Fe2PtNi9 intermetallic (space group P4/mmm, tetragonal); DFT (LDA); magnetization M: 0.92 Bohr magnetons per atom
HgP2 (space group P63/mmc), +2% biaxial strain in the (0001) plane; HSE06+D3; computed energy gap: 0.54 eV
PtPd6Hg intermetallic (space group P4/mmm, tetragonal); PET-OMat-S (machine-learned potential); K_0: 158 GPa
titanite-type CaGe2O5 (space group C2/c); rigid-ion Morse (force field); average volume per atom: 11.8 A^3/atom; vs experiment: CaGe2O5 (P1): volume = 11.28 Å³/atom (diffraction)
Ti2CN (space group C2/m, monoclinic), +3% uniaxial strain along [100], other dimensions held; DFT-r2SCAN; electronic density of states near the Fermi level (within about 0.2 eV): 0.326 states/eV per atom; elastic strain energy: 14.24 meV/atom; σ (uniaxial, tension positive): 15.51 GPa
ordered Cs0.5Rb0.5CdSb0.5As0.5 (space group P4mm, tetragonal); DFT (LDA); electronic density of states near the Fermi level (within about 0.4 eV): 0.104 states/eV per atom
ordered Hg0.5Cd0.5Te0.5Se0.5 (space group P4/mmm, tetragonal); DFT-HSE06; computed energy gap: 0.00 eV
Co3Ni intermetallic (space group R-3m, rhombohedral), -1.5% biaxial strain in the (0001) plane; AM05; magnetization M: 1.32 Bohr magnetons per atom
beryllium cadmium mercury selenide (BeCdHgSe3) (space group P3m1, trigonal), -0.5% biaxial strain in the (0001) plane; DFT-r2SCAN; orientationally averaged effective hole mass (harmonic average): 0.218 m0; elastic strain energy: 0.390 meV/atom; mean in-plane normal stress in the tension-positive convention: -0.420 GPa
monoclinic BaBiO3 (space group C2/m), at 3 GPa; DFT-HSE06; computed energy gap: 0.95 eV
strontium ruthenium selenide (Sr2RuSe4) (space group I4/mmm, tetragonal); DFT (LDA); electronic density of states near the Fermi level (within about 0.2 eV): 0.836 states/eV per atom
ordered Hf3.5Ti0.5CN (space group Pmm2, orthorhombic); MACE-MPA-0 (machine-learned potential) (remark: without LO-TO splitting); highest optical phonon frequency at Γ: 548 cm^-1